| compound | symmetry | case | functional | remark | result | experiment |
|---|---|---|---|---|---|---|
| ordered In0.8Ga0.2As (100) surface | #82 | 14.2 Å slab | PBEsol | - | theoretical band gap 0.70 eV | In0.8Ga0.2As (alloy, zinc blende, F-43m): band gap 0.56 eV (film, 77 K, photoluminescence) |
| Bi2Ca3Sb | #162 | neutral calcium-on-antimony antisite, 36-atom simulation cell, with respect to the elemental phases | HSE06 | doubtful: it includes the strain energy of another functional's geometry | formation energy 0.53 eV | - |
| IrRuSrO6 | #149 | neutral native strontium interstitial, calculated in a cell of 27 atoms | r2SCANh | doubtful | theoretical largest gap near EF 0.693 eV; theoretical HOMO-LUMO gap 0.693 eV; total magnetic moment per cell 5 Bohr magnetons; largest local magnetic moment (spin contribution) 1.945 Bohr magnetons | - |
| ScKSe2 (11-20) surface | #160 | 5.9 Å slab | HSE06 | - | theoretical minimum direct band gap 2.345 eV | - |
| Zr2RuGa8 | P4/mmm | - | PBEsol | - | density of states within about 0.4 eV of the Fermi energy 0.372 states/eV per atom | - |
| SmSeO3Cl | #62 | yttrium atom occupying a samarium lattice site, 1/4 substitution | PBEsol | - | ΔE_sub -1.19 eV | - |
| Al5Ni2Co3 | - | slab cut parallel to the (101) plane, roughly 11 Å in thickness, a {510} face of the cubic parent, outermost aluminum substituted with indium | r2SCAN | doubtful | E_vac − EF 4.32 eV | - |
| Zn6Pt3Sr2 (10-10) surface | #189 | 20.0 Å slab | r2SCAN | - | average nearest-neighbor distance ⟨dNN⟩ 2.647 Å; separation of the film's two opposite outermost atomic planes 18.14 Å; shortest nearest-neighbor distance 2.454 Å | - |